Zr₂N (zirconium nitride) (No. 58) by DFT (r2SCAN) → electronic density of states near the Fermi level (within about 0.4 eV) 0.463 states/eV per atom
NaLi₂V₃O₆ (sodium lithium vanadium oxide) (No. 8), on the lattice of NaLi2Nb3O6 by PET-OMAD-S (machine-learned potential) → frequency of the lowest Γ-point optical mode (negative values denote imaginary frequencies) 158.3 cm^-1
Si₃Ge₂Sn (No. 119), -1.2% uniaxial strain along [001] by r²SCAN+rVV10 → strain energy per atom 1.158 meV atom⁻¹, longitudinal stress in uniaxial tension (+) or compression (−) -1.123 GPa
hexagonal niobium diboride, -0.8% biaxial strain in the (10-10) plane by PET-OMAD-S (machine-learned potential) → frequency of the lowest Γ-point optical mode (negative values denote imaginary frequencies) 404.4 cm^-1
Li2PtO3 (C2/m) by TASK → calculated minimum direct band gap 2.671 eV; vs expt.: band gap 2.3 eV (UV-visible reflectance)
ZnZr2N (R3m) by DFT-PBEsol → Debye temperature (elastic) 404.7 K
SrNiP (strontium nickel phosphide) (No. 187) by LAK → mean atomic volume 20.5 Å3/atom
Sr₂PtO₄ (strontium platinum oxide) (No. 65) by SG4 → frequency of the lowest Γ-point optical mode (negative values denote imaginary frequencies) 85.25 cm^-1
Ga₂Al₂P₃Bi (No. 156) by SevenNet-0 (machine-learned potential) → mean atomic volume 23.1 Å3/atom
aluminum orthovanadate (AlVO₄) (No. 63) by DFT-PBEsol → isotropic average of the lattice thermal conductivity tensor at 300 K 20.66 W m⁻¹ K⁻¹, mean phonon thermal conductivity κph at 300 K, excluding phonon-isotope scattering 20.69 W m⁻¹ K⁻¹
zincblende mercuric selenide (No. 216), -1% uniaxial strain along [111] by PBEsol+D3(BJ) → mean atomic volume 28.1 Å3/atom; vs expt.: unstrained HgSe (F-43m): volume 28.07 Å³/atom (diffraction)
YCuP (yttrium copper phosphide) (No. 189) by vdW-DF-cx → electronic density of states near the Fermi level (within about 0.2 eV) 0.837 states/eV per atom